Simulation summary

[sX-LDA] SbInF6 (R-3) (remark: doubtful: it relaxed to a cell whose proportions differ from the given one's by over 8%): theoretical smallest direct gap = 4.525 eV, hole mass (harmonic mean over directions) = 1.039 m_e
[MACE-MPA-0 (machine-learned potential)] SrAg4Ge3 (P4/mmm), in the SrZn4Ge3 lattice: elastic constant C44 = 18.15 GPa, Poisson's ratio (Hill average) = 0.388, longitudinal speed of sound in a polycrystal = 4.024 km/s, transverse speed of sound in a polycrystal = 1.719 km/s, elastic Debye temperature = 213.4 K
[DFT (r2SCAN)] BaMoSbO6 (P312): density of states within about 0.2 eV of the Fermi level = 0.288 states/eV per atom
[MN15-L] Y6WO12 (R-3): median energy of the optical transitions = 9.267 eV
[DFT (LDA)] Zr6PtSn (Pm-3): density of states within about 0.2 eV of the Fermi level = 0.981 states/eV per atom
[BEEF-vdW] Ti5ZnPb2 (I4/mmm), in the Ti5ZnGa2 lattice: theoretical band gap = 0.00 eV
[HLE17] BeZnSn2As4 (I-42m): onset of strong absorption (10 per μm) = 1.674 eV, reflectance at 589 nm = 40.70 %, refractive index at 589 nm = 3.900, extinction coefficient at 589 nm = 1.515, refractive index at 193 nm = 1.327, extinction coefficient at 193 nm = 2.350
[DFT (LDA)] NaAgI6 (P-1), (001) biaxial strain, ε = +1.5%: theoretical smallest direct gap = 0.433 eV
[HLE17] PbCd2SeTe2 (I4/mmm), in the PbGe2SeTe2 lattice: density of states within about 0.2 eV of the Fermi level = 0.183 states/eV per atom
[PET-MAD-S 1.6 (machine-learned potential)] rutile tantalum dioxide (P42/mnm), uniaxial strain ε = +0.75% along [100]: energy relative to the unstrained cell = 0.335 meV/atom, uniaxial stress, positive in tension = 1.207 GPa
[DFT (r2SCAN)] RuCo2Ni2Si10 (R3m), (0001) biaxial strain, ε = -1.2%: strain normal to the (0001) plane = 0.816 %
[WC] Pd3Ge (Pmmn): density of states within about 0.4 eV of the Fermi level = 0.487 states/eV per atom
[r2SCAN+rVV10] Ba3Cu (Cmmm), on the lattice of Ba3Ni: density of states within about 0.2 eV of the Fermi level = 1.327 states/eV per atom, mean Fermi velocity = 2.333 10⁵ m/s
[hybrid DFT (HSE06)] Pt2Tl3 (P-3m1): elastic constant C33 = 179.8 GPa, elastic constant C44 = 26.19 GPa, Poisson's ratio (Hill average) = 0.410, longitudinal speed of sound in a polycrystal = 2.717 km/s, transverse speed of sound in a polycrystal = 1.063 km/s, elastic Debye temperature = 127.7 K
[DFT (PBEsol)] B4SbAsP2 (Pm) (remark: doubtful: the gap is so narrow that the bands may be inverted): mean electron mass = 0.31 m_e
[DFT (PBEsol)] Ca3CoC4 (C2/m): bulk modulus = 76 GPa
[HSE06+D3(BJ)] C14H8ClNO2 (P212121), at 3 GPa: volume = 9.0 Å³/atom; vs expt.: C14H8ClNO2 (P212121) at ambient pressure: volume 10.99 Å³/atom (294 K, diffraction)
[HISS] Sc2CdGa2 (P4/mbm): lowest optical phonon at the zone centre (negative if imaginary) = 55.49 cm⁻¹
[hybrid DFT (HSE06)] Ta2Nb2Ir5 (Immm): energy of formation = -0.70 eV/atom
[DFT (PBEsol)] BeCd5S6 (P3m1): energy of formation = -0.62 eV/atom
[DFT (PBEsol)] Fe3Ge (Pm-3m), +1% uniaxial strain along [001]: orbital moment of the most magnetic element = 0.056 μB, energy relative to the unstrained cell = 0.330 meV/atom, uniaxial stress, positive in tension = 1.021 GPa
[PET-MAD-S 1.6 (machine-learned potential)] Sc3RhGaAl2SnGe (Ima2): transverse speed of sound in a polycrystal = 3.226 km/s, elastic Debye temperature = 403.7 K
[hybrid DFT (HSE06)] Hf8Si (I4/mmm): energy of formation = -0.05 eV/atom
[GW (G₀W₀@r2SCAN)] ordered Cd0.75Zn0.25S (R-3m), at 8 GPa: theoretical smallest direct gap = 1.107 eV, median energy of the optical transitions = 5.909 eV